Calculated properties

InHg$_2$Y$_2$ (P4/mbm), -1.5% biaxial strain in the (100) plane; PET-MAD-S 1.6 (machine-learned potential); E$_{strain}$ 2.610 meV/atom; average in-plane stress (tensile positive) -1.073 GPa
AlAg$_4$Sc$_5$ (P4/mmm); PET-OMat-S (machine-learned potential); ΔE$_f$ -0.32 eV per atom
Cs2ZnI4 (P2_1/m, #11); TASK; calculated direct gap E$_g$,dir 4.843 eV
Hg$_3$CdTe$_4$ (I-42m); PBEsol; mean atomic volume 34.4 Å3/atom
PdCo$_3$ (Imm2); r2SCAN; net magnetization 1.47 μB/atom
PbPtMgLi (F-43m); HSE06; near-Fermi-level density of states (DOS, window half-width ≈ 0.2 eV) 0.236 states/eV per atom; mean Fermi speed 11.04 10⁵ m/s; G$_{Hill}$ 32.61 GPa; Hill-averaged Young's modulus 86.07 GPa; single-crystal elastic constant C11 99.12 GPa; single-crystal elastic constant C12 69.73 GPa
La$_3$O (P6$_3$22); PBEsol; mass density 6.840 g cm⁻³; nearest-neighbor distance averaged over all atoms 2.547 Å; lattice parameter along the a axis 6.430 Å; unit cell dimension c 5.868 Å; average La-site bond length (2 nearest neighbors) 2.547 Å
Ti$_6$O (P-31c); PBEsol; mean atomic volume 14.8 Å3/atom [measured: volume = 15.49 Å³/atom (diffraction)]